Computed values

With LDA, we obtain for Be₃Cu (C2/m) (-2% biaxial strain in the (010) plane) an electronic DOS in a window of about ±0.2 eV centered on the Fermi energy of 0.148 states/eV per atom, an elastic strain energy of 3.651 meV per atom and an average in-plane stress (σxx + σyy)/2 (tensile > 0) of -3.492 GPa.

In the lab, AlGa2N3 (alloy, P63mc) shows a band gap of 4.09 eV (film, photoluminescence peak). With HSE, we obtain for AlGa₂N₃ (Imm2) a calculated lowest direct bandgap of 3.755 eV.

With GGA-PBEsol, we obtain for Ba₂TiTaO₆ (P4/mmm) (+2.4% biaxial strain in the (100) plane) a mean atomic volume of 13.7 Å^3/atom.

Calculations on a nanosheet of BaSb₂Te₄ with LDA yield an electron band mass of 0.11 m0.

With PET-OMat-S (machine-learned potential), we obtain for NiCu2AuSn2 (I4mm) a bulk modulus B0 of 101 GPa.

Calculations on NiCoF₂Cl₂ (Cmmm) with GGA-PBEsol (remark: without LO-TO splitting) yield a maximum zone-center phonon frequency (no LO-TO splitting) of 421 1/cm.

Calculations on W₅Mo₂C₇ (Cm) (+3.6% uniaxial strain along [001]) with vdW-DF-cx yield an electronic DOS in a window of about ±0.4 eV centered on the Fermi energy of 0.183 states/eV per atom.

Calculations on Hg₄SSeTe₂ (Pm) (at 1.5 GPa) with GGA-PBE yield a mean atomic volume of 31.5 Å^3/atom.

Calculations on a sheet of GeSe with GGA-PBEsol (remark: doubtful) yield an electron band mass of 0.19 m0.

Calculations on CaAuAs (P6₃/mmc) with MACE-MPA-0 (machine-learned potential) (remark: without LO-TO splitting) yield a maximum zone-center phonon frequency (no LO-TO splitting) of 182 1/cm.

With GGA-PBE, we obtain for K₄Co₇Pb₂ (R-3m) a calculated band gap on the k-point mesh, which may exceed the true gap (0 if below 0.1 eV) of 0.00 eV.

With rev-vdW-DF2, we obtain for Pb₂SnTiO₆ (P4mm) a harmonic mean of the directional hole effective masses of 0.634 m0.